| compound | space group | system | theory | remark | result | lab value |
|---|---|---|---|---|---|---|
| SnCdCa2S4 | P4/mmm | lattice fixed to that of Ca2CdZnS4 | DFT-LDA | - | density of states within about 0.2 eV of the Fermi level 0.086 states/eV per atom | - |
| SnInCu | Amm2 | - | GGA-PBE | - | density of states within about 0.2 eV of the Fermi level 0.338 states/eV per atom; mean Fermi velocity 11.06 10⁵ m/s | - |
| Co3NiSiPb | P3m1 | -1.5% uniaxial strain along [0001], other dimensions held | GGA-PBEsol | doubtful | net moment 0.31 μB/atom | - |
| H4ScNF4 | I4/mcm | under 2 GPa pressure | r2SCAN+D3(BJ) | doubtful | hole mass (harmonic mean over directions) 1.534 m_e | - |
| MnCaTe2 | C2/m | ε_[010] = -0.75%, uniaxial | revPBE | - | largest spin moment on one atom 4.542 μB | - |
| Mo5B2Si | I4/mcm | at 5 GPa | WC | - | calculated band gap 0.00 eV | Mo5B2Si (I4/mcm) at ambient pressure: band gap = 0 eV (a metal, no gap) |
| WHfLi2O6 | C2 | - | GGA-PBE | - | lowest optical phonon at the zone centre (negative if imaginary) 76.29 cm⁻¹ | - |
| Al2LiNaO4 | Pc | +2% biaxial strain parallel to (100), zero out-of-plane strain | HSE06@PBE | - | calculated smallest direct gap 5.744 eV | - |
| PdPt3Te4 | Cm | +2% biaxial strain in the (010) plane | PBE+D3(BJ) | - | lattice constant a 13.47 Å; lattice constant b 3.904 Å; lattice constant c 7.007 Å; density 11.00 g/cm³; mean distance to the nearest neighbour 2.608 Å; shortest distance from Pd to its first shell of neighbours 2.619 Å | - |
| ScBiSe2Te | - | sheet | GGA-PBE | - | mean distance to the nearest neighbour 2.851 Å; height between the outermost atoms 6.775 Å; lattice constant a 4.109 Å; mean distance from the Bi site to its 6 nearest neighbours 3.062 Å | - |
| TaAgS3 | R3c | - | GGA-PBE | - | elastic Debye temperature 210.1 K | - |
| Rb2GeSe3 | C2/m | +3% biaxial strain parallel to (001), zero out-of-plane strain | DFT-LDA | doubtful | hole mass (harmonic mean over directions) 1.919 m_e | - |
| Ga3NP2 | P3m1 | - | r²SCAN | without LO-TO splitting | top optical phonon 588 cm-1 | - |
| tin disulfide | Pa-3 | - | optB88-vdW | without LO-TO splitting | top optical phonon 283 cm-1 | SnS2 (P-3m1): highest zone-centre phonon = 339 cm⁻¹ (single crystal, room-temperature far-infrared reflectivity) |
| strontium metaantimonate | P-31m | lattice fixed to that of CaSb2O6 | GGA-PBEsol | - | calculated smallest direct gap 3.386 eV | - |
| Ge4SSe2Te | Pm | +2% biaxial strain parallel to (001), zero out-of-plane strain | HSE06@PBE | - | calculated smallest direct gap 1.279 eV | - |